Calculated properties

cubic Ni₄O₈SiTi in No. 216, -0.8% uniaxial strain parallel to [001] | SevenNet-l3i5 (machine-learned potential) | cell volume per atom 10 Å3/atom
monoclinic CdO₇Si₂Sn in No. 5, -0.75% equibiaxial strain in (001) | MACE-MPA-0 (machine-learned potential) | cell volume per atom 12 Å3/atom
ferroelectric orthorhombic hafnia, -1.6% uniaxial strain parallel to [010] | PET-MAD-S 1.6 (machine-learned potential) | cell volume per atom 11 Å3/atom [experiment: unstrained HfO2 (P21/c): volume = 11.53 Å³/atom (diffraction)]
hexagonal Ge₂MoTi in No. 187 | LDA | cell volume per atom 15 Å3/atom